First-principles data

formula; symmetry; system; theory; result; experiment
zinc-blende NbN; -; -; LDA; "a-axis length 4.697 angstrom; ρ_calc 6.855 g/cm3; mean nearest-neighbour distance 2.034 angstrom"; NbN (cubic, Fm-3m): density = 8310 kg/m³
ZrTiSiGe; Pm, monoclinic; -1.6% uniaxial strain along [010]; PBEsol; "a-axis length 5.214 angstrom; lattice parameter b 3.665 angstrom; unit-cell parameter c 13.71 angstrom; ρ_calc 6.081 g/cm3; mean nearest-neighbour distance 2.551 angstrom; minimum first-shell coordination distance d_min of Ti 2.567 angstrom"; -
zinc-blende GaN; F-43m; at 4 GPa; PBE; "a-axis length 4.516 angstrom; ρ_calc 6.040 g/cm3; mean nearest-neighbour distance 1.955 angstrom; average N-site bond length (4 nearest neighbors) 1.955 angstrom"; "GaN (zincblende, F-43m) at ambient pressure: density = 6.095 g/cm³; GaN (β, F-43m) at ambient pressure: a = 4.52 Å"
NaCsGeCl6; F-43m, cubic; -; PBEsol; "a-axis length 10.18 angstrom; ρ_calc 2.778 g/cm3; mean nearest-neighbour distance 2.503 angstrom; minimum first-shell coordination distance d_min of Cs 3.607 angstrom; d_max from Cs to its first coordination shell 3.607 angstrom"; -
NbRu2; Fd-3m, cubic; -; PBEsol; "a-axis length 7.137 angstrom; ρ_calc 10.78 g/cm3; mean nearest-neighbour distance 2.668 angstrom"; -
Ti3NbO8; P2/m, monoclinic; -1.5% biaxial strain in the (100) plane; PBE; "a-axis length 4.792 angstrom; lattice parameter b 2.938 angstrom; unit-cell parameter c 9.277 angstrom; ρ_calc 4.634 g/cm3; mean nearest-neighbour distance 1.971 angstrom; minimum first-shell coordination distance d_min of O 1.936 angstrom"; -
Ga4TeSe2S; P3m1, trigonal; P3m1 order with 0% unlike pairs; PBE+D3(BJ); "a-axis length 3.816 angstrom; unit-cell parameter c 15.99 angstrom; ρ_calc 4.911 g/cm3; mean nearest-neighbour distance 2.472 angstrom"; -
WMo3S5Se3; Pm, monoclinic; +1% uniaxial strain along [010]; PBE+D3(BJ); "a-axis length 5.522 angstrom; lattice parameter b 3.230 angstrom; unit-cell parameter c 12.39 angstrom; ρ_calc 6.529 g/cm3; mean nearest-neighbour distance 2.430 angstrom; minimum first-shell coordination distance d_min of S 2.391 angstrom"; -
Cr21Ga2C6; Fm-3m, cubic; -; PBE; a-axis length 10.62 angstrom; -
GaAl5P6; Cm, monoclinic; -0.8% uniaxial strain along [010]; PBEsol; "a-axis length 20.13 angstrom; lattice parameter b 3.837 angstrom; unit-cell parameter c 6.709 angstrom; ρ_calc 2.658 g/cm3; mean nearest-neighbour distance 2.361 angstrom; minimum first-shell coordination distance d_min of Al 2.361 angstrom"; -
NaRhVO4; Pnma, orthorhombic; -; PBE+U; "a-axis length 9.302 angstrom; lattice parameter b 2.999 angstrom; unit-cell parameter c 10.73 angstrom"; -
GaScAl2O6; R3, rhombohedral; -2% biaxial strain in the (0001) plane; PBEsol; "a-axis length 4.879 angstrom; unit-cell parameter c 13.44 angstrom; ρ_calc 4.758 g/cm3; mean nearest-neighbour distance 1.879 angstrom; minimum first-shell coordination distance d_min of Al 1.848 angstrom; d_max from Al to its first coordination shell 1.963 angstrom"; -
InPbTe; R-3m, rhombohedral; at 4.5 GPa; rev-vdW-DF2; "a-axis length 4.302 angstrom; unit-cell parameter c 37.66 angstrom; ρ_calc 7.422 g/cm3; mean nearest-neighbour distance 2.828 angstrom; minimum first-shell coordination distance d_min of Te 2.840 angstrom; d_max from Te to its first coordination shell 2.840 angstrom"; -
Cu4BiAs3S4; Pm, monoclinic; -1.6% biaxial strain in the (001) plane; PBEsol; "a-axis length 5.326 angstrom; lattice parameter b 3.799 angstrom; unit-cell parameter c 11.67 angstrom; ρ_calc 5.740 g/cm3; mean nearest-neighbour distance 2.279 angstrom; minimum first-shell coordination distance d_min of As 2.281 angstrom"; -
ordered Sn0.5Ge0.5O; Cmc21, orthorhombic; at 4 GPa; rev-vdW-DF2; "a-axis length 4.581 angstrom; lattice parameter b 4.804 angstrom; unit-cell parameter c 10.83 angstrom; ρ_calc 6.225 g/cm3; mean nearest-neighbour distance 1.989 angstrom; minimum first-shell coordination distance d_min of Sn 2.164 angstrom"; -
Ga3AlO6; R3; +1% biaxial strain in the (0001) plane; PBE; "a-axis length 5.051 angstrom; unit-cell parameter c 13.41 angstrom; ρ_calc 5.584 g/cm3; mean nearest-neighbour distance 1.938 angstrom; minimum first-shell coordination distance d_min of Al 1.910 angstrom; d_max from Al to its first coordination shell 1.996 angstrom"; -
Co2NiSi6; Immm, orthorhombic; -; LDA; "a-axis length 3.748 angstrom; lattice parameter b 5.301 angstrom; unit-cell parameter c 11.23 angstrom; ρ_calc 5.137 g/cm3; mean nearest-neighbour distance 2.286 angstrom"; -
RuCo; P3m1, trigonal; +1.6% uniaxial strain along [0001]; PBEsol; "a-axis length 2.607 angstrom; unit-cell parameter c 20.46 angstrom; ρ_calc 11.03 g/cm3; mean nearest-neighbour distance 2.510 angstrom; minimum first-shell coordination distance d_min of Co 2.444 angstrom; d_max from Co to its first coordination shell 2.607 angstrom"; -
SmNdFe4Co13; R3m; -; PBE; "a-axis length 8.387 angstrom; unit-cell parameter c 12.27 angstrom"; -
Ba2SnTiO6; Amm2, orthorhombic; -; PBE; "a-axis length 8.139 angstrom; lattice parameter b 5.885 angstrom; unit-cell parameter c 5.922 angstrom; ρ_calc 6.290 g/cm3; mean nearest-neighbour distance 2.145 angstrom; minimum distance from Sn to any other atom 2.082 angstrom"; -
PbZrO3; Amm2, orthorhombic; +1% biaxial strain in the (001) plane; PBEsol; "a-axis length 4.156 angstrom; lattice parameter b 5.920 angstrom; unit-cell parameter c 5.940 angstrom; ρ_calc 7.873 g/cm3; mean nearest-neighbour distance 2.100 angstrom; minimum first-shell coordination distance d_min of Zr 2.019 angstrom"; "PbZrO3 (Amm2): a = 4.134, b = 5.89, c = 5.897 Å (diffraction, on the paper's own axes); unstrained PbZrO3 (Pbam): density = 8.3 g/cm³"
MoPtNiAl3; Amm2, orthorhombic; +2.4% uniaxial strain along [100]; r2SCAN; "a-axis length 3.563 angstrom; lattice parameter b 3.876 angstrom; unit-cell parameter c 12.08 angstrom; ρ_calc 8.573 g/cm3; mean nearest-neighbour distance 2.614 angstrom; minimum first-shell coordination distance d_min of Mo 2.633 angstrom"; -
RbCoGe3O8; C2, monoclinic; -; PBE+U; "a-axis length 9.361 angstrom; lattice parameter b 14.05 angstrom; unit-cell parameter c 7.682 angstrom; conventional unit cell angle β 116.8 deg"; -
PbGeI6; P312, trigonal; -; PBE+D3(BJ); "a-axis length 7.204 angstrom; unit-cell parameter c 6.815 angstrom; ρ_calc 5.645 g/cm3; mean nearest-neighbour distance 2.891 angstrom"; -